When Co (P63/mmc) is measured, the band gap is 0 eV (a metal, no gap). We ran r²SCAN on bcc cobalt metal and found that its computed bandgap is 0.00 eV.
We ran HSE06 on KPrTe2 (#166) (remark: 4f levels left out) and found that its computed bandgap is 1.87 eV.
We ran TASK on SrMg2N2 (#164) and found that its computed bandgap is 3.18 eV.
When Na2Ca2(CO3)3 (Amm2) is measured, the optical gap is 6.05 eV (powder, UV cutoff edge in diffuse reflectance). We ran HSE06 on shortite Na2Ca2(CO3)3 and found that its computed bandgap is 6.72 eV.
Experiment gives Li2ZrO3 (C2/c) a smallest direct gap of 5.5 eV (powder, UV-vis diffuse reflectance). When monoclinic lithium zirconium oxide (#15) is calculated with an optimally tuned hybrid with spin-orbit coupling, the computed bandgap is 6.41 eV.
We ran HSE06 on Na24Er7YBr48 (#2) (remark: 4f levels left out) and found that its computed bandgap is 5.59 eV.
When Y7Al24MoO48 (#5) is calculated with HSE06, the computed bandgap is 4.08 eV.
When Cs4SiTe4 (#218) is calculated with HSE06, the computed bandgap is 2.82 eV.
We ran HSE06 on Li2SiOS2 (#36) and found that its computed bandgap is 4.79 eV.
When ScAl53N54 (R3) is calculated with HSE06, the computed bandgap is 5.57 eV.
We ran HSE06 on Mg2CdZn2S5 (Cmc21) and found that its computed bandgap is 3.50 eV.
When MgCdSe2 (P-4m2) is calculated with HSE06, the computed bandgap is 2.50 eV.
We ran PBEsol on RbCeTe2 (#166) and found that its computed bandgap is 0.07 eV.
We ran r²SCAN on Cu2HgSnTe2Se2 (#42) and found that its computed bandgap is 0.00 eV.
We ran evGW0 on TlPt2S3 (#164) and found that its computed bandgap is 1.39 eV.
We ran HSE06 on BiSb3S6 (#160) and found that its computed bandgap is 0.87 eV.
We ran HSE06 on CsCuO (#139) and found that its computed bandgap is 2.47 eV.
We ran HSE06 with spin-orbit coupling on Bi3InTe6 (#160) and found that its computed bandgap is 0.00 eV.
When CaFeSi2O6 (C2/c) is calculated with HSE06, the computed bandgap is 3.62 eV.
As measured, InS (Pnnm) has a band gap of 1.9 eV (orthorhombic). We ran an optimally tuned hybrid with spin-orbit coupling on orthorhombic indium(II) sulfide and found that its computed bandgap is 1.92 eV.
We ran r²SCAN on CuBe15S16 (#121) and found that its computed bandgap is 0.00 eV.
When half-Heusler MgCuSb is calculated with HSE06, the computed bandgap is 0.00 eV.
When Sc2SiO5 (C2/c) is calculated with HSE06, the computed bandgap is 6.51 eV.
When SrZn2O3 (#71) is calculated with r2SCAN+rVV10, the computed bandgap is 1.85 eV.